| compound | symmetry | case | theory | remark | result | lab value |
|---|---|---|---|---|---|---|
| Bi2STeI2 | - | 2D slab | HSE | - | cell length a 4.281 angstrom; lattice constant b 7.563 angstrom; thickness between the outermost atoms 3.879 angstrom | - |
| Cd3ZnSTe3 | R3m | neutral Cd-on-Zn antisite, 32-atom cell | HSE | - | calculated width of the largest electronic gap close to EF 1.147 eV; calculated energy gap between occupied and unoccupied states 1.147 eV | - |
| Be2C | Fm-3m | - | r²SCAN | - | effective mass of electrons 0.29 m0 | - |
| Al4RhYGe2 | R-3m | (11-20) face, film thickness 10.2 Å | r²SCAN | - | calculated band gap 0.00 eV | - |
| Ga3B4P7 | I-4m2 | - | r²SCAN | - | cell length a 3.445 angstrom; unit cell dimension c 35.49 angstrom | - |
| Pt3Co | R-3m | (11-20) face, film thickness 8.2 Å | r²SCAN | - | work function Φ 4.91 eV | - |
| TaAsTe | Immm | (0 0 1) face, film thickness 12.9 Å | r²SCAN | doubtful | near-Fermi-level density of states (DOS, window half-width ≈ 0.2 eV) 0.582 states/eV per atom | - |
| Li2GeZrSe4 | P2/m | - | r²SCAN | - | cell length a 6.703 angstrom; lattice constant b 3.897 angstrom; unit cell dimension c 6.857 angstrom; β (conventional cell) 109.0 degrees | - |
| TlKO | C2/m | (0 1 0) face, film thickness 7.2 Å | GGA-PBEsol | - | surface energy per unit area 0.31 J/m^2 | - |
| Au2ScMgSi2 | P-6m2 | (11-20) face, film thickness 8.4 Å | GGA-PBEsol | - | work function Φ 4.37 eV | - |
| monoclinic NbLaO4 | - | - | HSE | - | calculated width of the largest electronic gap close to EF 5.463 eV; calculated energy gap between occupied and unoccupied states 5.463 eV | band gap = 4.35 eV (monoclinic fergusonite, powder, UV-vis diffuse reflectance) |
| Ac2MgO4 | I4/mmm | (1 0 0) face, film thickness 5.9 Å | HSE | - | surface energy per unit area 1.29 J/m^2 | - |
| Pd3MgP | P2_1/m | - | optB86b-vdW | doubtful: it includes the strain energy of another functional's geometry | heat of formation -0.55 eV atom⁻¹ | - |
| chalcopyrite ZnGeAs2 | I-42d | Se substituting for Zn, 1 in 16 | DFT-LDA | doubtful: it includes the strain energy of another functional's geometry | substitution energy 2.08 eV | - |
| HgCd3Zn2S4Se2 | P1 | - | PBEsol+D3 | doubtful: it includes the strain energy of another functional's geometry | mixing enthalpy with respect to P1 Cd3Hg3S4Se2 and P1 Zn3Cd3S4Se2 -5.289 meV/atom | - |
| Zn5CdMg2O8 | Pm | - | mBJ | - | effective mass of electrons 0.38 m0 | - |